## ε-Ag3Sn [Pmmn]
r2SCAN results
atomic volume: 18.9 A^3/atom
measured: volume = 18.49 Å³/atom (diffraction)

## V8N [P42/mnm]
r2SCAN results
atomic volume: 12.4 A^3/atom

## stannite copper cadmium germanium selenide
HSE06 results
atomic volume: 23.4 A^3/atom

## 1T-platinum ditelluride
r²SCAN+rVV10 results
atomic volume: 25.0 A^3/atom
measured: volume = 24.43 Å³/atom (diffraction)

## orthorhombic Lu4MgGe4 [Pnma]
r2SCAN results
atomic volume: 21.0 A^3/atom

## HgGa2GeAs4 [I-42m]
r²SCAN+rVV10 results
atomic volume: 23.7 A^3/atom

## orthorhombic Fe5Al6 [Immm]
r2SCAN results
atomic volume: 13.3 A^3/atom

## γ-trititanium pentoxide
r²SCAN+U results
atomic volume: 10.9 A^3/atom
measured: volume = 10.68 Å³/atom (300 K, diffraction)

## orthorhombic In2SnO5 [Cmcm]
r²SCANh results
atomic volume: 14.0 A^3/atom

## tetragonal Ta4FeGa [P4/mmm]
r2SCAN results
atomic volume: 16.4 A^3/atom

## Y6VO12 [R-3]
r2SCAN results
atomic volume: 13.1 A^3/atom

## orthorhombic CaHg2Se2S [Cmc2_1]
r²SCAN+rVV10 results
atomic volume: 29.6 A^3/atom